Simulation summary

| formula | space group | method | incompressibility [GPa] | lab value |
|---|---|---|---|---|
| smithsonite (ZnCO3) | R-3c | B3LYP | 121 | bulk modulus 124 GPa (compression equation of state) |